First-principles data

ZrW2Cr3N6 (P312, #149) | MACE-MPA-0 (machine-learned potential) | formation energy -0.5 eV/atom
MgLaCuGa2 (I-4m2, #119) | HSE06 | density of states within about 0.4 eV of the Fermi energy 0.393 states/eV per atom
zirconium titanate (I-4m2, #119) | rigid-ion Morse (force field) | cell volume per atom 13 A^3/atom
Ba4Mo2SO7 (C2/m) | PBEsol+DMFT | maximum PM-phase persistent d-shell moment 0.914 μ_B | maximum short-time (τ = 0) d-shell moment 1.901 μ_B | effective mass enhancement 2.073
Ti2Ta4Nb(010) (P-1, #2), film 18.3 angstroms in thickness | PBEsol | E_vac − EF 4.1 eV
C40 tantalum disilicide (P6422, #181) | LDA | cell volume per atom 14 A^3/atom; vs expt.: volume 14.47 Å³/atom (diffraction)
V3Mo2 (R-3m, #166) | HSE06 (remark: doubtful: it includes the strain energy of another functional's geometry) | formation energy -0.1 eV/atom
Cd2Zn2Hg2S3Se3 (Cm, #8) | SOGGA11-X | median energy of optical transitions 8.105 eV
W5MoN6 (P3m1, #156), neutral missing N atom (site 3 of 6), calculated in a cell of 48 atoms | HSE06 | density of states within about 0.4 eV of the Fermi energy 0.544 states/eV per atom
HfNb2TiO8 (Cmm2, #35), substitutional Pd on the Ti site, 1 in every 4 substituted | r2SCAN | lattice parameter a 6.752 Å | b-axis lattice constant 6.796 Å | length of lattice vector c 6.222 Å | average nearest-neighbor distance at the 6-coordinate dopant site 2.324 Å | relative change in mean atomic volume 1.106 %
BaPtN (P42/mmc, #131), substitutional Au on the Pt site, 1 in every 8 substituted | PBEsol | density of states within about 0.4 eV of the Fermi energy 0.330 states/eV per atom
Au3Sb2 (Ibam, #72) | PET-OMAD-S (machine-learned potential) | cell volume per atom 22 A^3/atom
Fe4GaAl5 (P4/mmm) | LDA | theoretical band-gap energy 0.0 eV
Ba2Ag4Ga3Al (C222), neutral Al-on-Ag antisite (site 1 of 3), 30-atom cell | r2SCAN+SOC | density of states within about 0.4 eV of the Fermi energy 0.526 states/eV per atom
SrAgAlGa5 (P4mm, #99) | rMS-RPBEl | cell volume per atom 21 A^3/atom
beta-gallium nitride, substitutional Cr on the Ga site, 1 in every 27 substituted | DD-r2SCANH | cell spin magnetic moment 3 μ_B | highest spin moment of any atom 2.541 μ_B